fcc Ni / TPSS / density of states within about 0.2 eV of the Fermi level 1.628 states/eV per atom / mean Fermi velocity 2.845 10⁵ m/s / spin polarisation near the Fermi level -79.24 % / largest spin moment on one atom 0.663 μB; vs observed: ordered moment 0.6 μB (fcc, for Ni, 0 K, neutron diffraction)
Pd (No. 225) / PW91 / density of states within about 0.2 eV of the Fermi level 2.103 states/eV per atom / mean Fermi velocity 2.950 10⁵ m/s
V6GaSi (Pm-3) / GGA-PBE / density of states within about 0.2 eV of the Fermi level 1.612 states/eV per atom
PtAu (No. 187), +2.25% (0001) biaxial strain / GGA-PBE (remark: doubtful) / density of states within about 0.2 eV of the Fermi level 0.601 states/eV per atom / energy relative to the unstrained cell 14.15 meV/atom
RhMoAl2 (No. 123) / LAK / density of states within about 0.2 eV of the Fermi level 0.540 states/eV per atom / mean Fermi velocity 6.069 10⁵ m/s
Heusler Co2MnSb / r²SCAN (remark: doubtful) / density of states within about 0.2 eV of the Fermi level 0.189 states/eV per atom / spin polarisation near the Fermi level 99.95 %
Ti3WIrCu5 (No. 38), at a pressure of 6 GPa / WC / density of states within about 0.2 eV of the Fermi level 0.682 states/eV per atom
Lu6AuCd (No. 200), at a pressure of 6 GPa / LDA (VWN) / density of states within about 0.2 eV of the Fermi level 1.267 states/eV per atom
Sc2AgTiN4 (No. 187) / GGA-PBE / density of states within about 0.2 eV of the Fermi level 0.192 states/eV per atom
Ti3Hf (No. 194), fixed Ti3Al cell / r²SCAN / density of states within about 0.2 eV of the Fermi level 0.830 states/eV per atom
MgZr (No. 187) / PBE+SOC / density of states within about 0.2 eV of the Fermi level 0.653 states/eV per atom
Mn2AlB2 MAB phase (No. 65), +2.4% uniaxial strain parallel to [100] / GGA-PBE / density of states within about 0.2 eV of the Fermi level 0.530 states/eV per atom / spin polarisation near the Fermi level 29.85 % / largest spin moment on one atom 0.405 μB / energy relative to the unstrained cell 5.628 meV/atom / uniaxial stress, positive in tension 8.314 GPa; vs observed: unstrained Mn2AlB2 (Cmmm): ordered moment 0.71 μB (for Mn, 1.6 K, neutron powder diffraction)
PdNiSi2 (No. 26), -1.6% uniaxial strain parallel to [100] / GGA-PBE / density of states within about 0.2 eV of the Fermi level 0.284 states/eV per atom
GeGa2Te4 (No. 166), +1.5% uniaxial strain parallel to [0001] / GGA-PBE / density of states within about 0.2 eV of the Fermi level 0.372 states/eV per atom
Ge2SbGaTe5 (P3m1), +1.5% biaxial strain in the (0001) plane / LDA (remark: doubtful) / density of states within about 0.2 eV of the Fermi level 0.251 states/eV per atom
rock-salt NbC, fixed NbN cell / GGA-PBEsol / density of states within about 0.2 eV of the Fermi level 0.340 states/eV per atom / mean Fermi velocity 8.521 10⁵ m/s
NbW2Mo3 (No. 35), (010) biaxial strain, ε∥ = +3%, ε⊥ = 0 / revPBE / density of states within about 0.2 eV of the Fermi level 0.536 states/eV per atom
CuAl3 (No. 221) / GGA-PBEsol / density of states within about 0.2 eV of the Fermi level 0.362 states/eV per atom / mean Fermi velocity 12.16 10⁵ m/s
TiYO3 (No. 156) / LAK / density of states within about 0.2 eV of the Fermi level 0.318 states/eV per atom / spin polarisation near the Fermi level 100 % / largest spin moment on one atom 0.945 μB; vs observed: TiYO3 (Pnma): ordered moment 0.77 μB (powder, for Ti, low temperature, neutron diffraction)
B2 MgAu (Pm-3m), at 15 GPa / r²SCAN+D3(BJ) / density of states within about 0.2 eV of the Fermi level 0.244 states/eV per atom / mean Fermi velocity 14.35 10⁵ m/s
Mo2NbCN2 (No. 6), -2.4% (001) biaxial strain / GGA-PBE / density of states within about 0.2 eV of the Fermi level 0.385 states/eV per atom
TiMoHf2 (No. 225) / WC / density of states within about 0.2 eV of the Fermi level 1.658 states/eV per atom / mean Fermi velocity 3.541 10⁵ m/s / spin polarisation near the Fermi level 18.55 % / largest spin moment on one atom 0.890 μB
Cd3AsBi (No. 67) / AM05 (remark: doubtful: it relaxed to a cell whose proportions differ from the given one's by over 8%) / density of states within about 0.2 eV of the Fermi level 0.356 states/eV per atom
hexagonal close-packed Ru / GGA-PBEsol / density of states within about 0.2 eV of the Fermi level 0.765 states/eV per atom / mean Fermi velocity 7.001 10⁵ m/s
LiMgO2 (No. 123), at a pressure of 10 GPa / WC / density of states within about 0.2 eV of the Fermi level 0.605 states/eV per atom / mean Fermi velocity 3.177 10⁵ m/s
ZrTi2N3 (I4/mmm) / LDA (VWN) / density of states within about 0.2 eV of the Fermi level 0.382 states/eV per atom
TaSTe (No. 187), fixed ReSTe cell / PBE+D3(BJ) / density of states within about 0.2 eV of the Fermi level 0.934 states/eV per atom
TaMoCuAl5 (No. 123), -1% (001) biaxial strain / optB88-vdW / density of states within about 0.2 eV of the Fermi level 0.377 states/eV per atom
WMoGe2Si2 (No. 99), +1% uniaxial strain parallel to [110] / GGA-PBE / density of states within about 0.2 eV of the Fermi level 0.154 states/eV per atom / energy relative to the unstrained cell 1.671 meV/atom / uniaxial stress, positive in tension 3.766 GPa
MoSiC2 (No. 156) / RPBE / density of states within about 0.2 eV of the Fermi level 0.439 states/eV per atom
ZrTi3NbN5 (No. 107), -1.2% (001) biaxial strain / r²SCAN / density of states within about 0.2 eV of the Fermi level 0.352 states/eV per atom / mean in-plane stress, positive in tension -8.789 GPa
HfVO4 (No. 65) / GGA-PBEsol / density of states within about 0.2 eV of the Fermi level 0.594 states/eV per atom / spin polarisation near the Fermi level 100 % / largest spin moment on one atom 0.833 μB